Simulation summary

crystal	space group	experimental value	functional	V/N [Å³ per atom]
K3Au5	P-6m2	-	r2SCAN meta-GGA	25.5
La3As2O7Br	P42/mnm	-	r2SCAN meta-GGA	18.4
ThTe	P-6m2	ThTe (Pm-3m): volume 28.27 Å³/atom (diffraction)	r2SCAN meta-GGA	31.9
TlNi2S3	P-3m1, #164	-	DFT (PBE)	20.2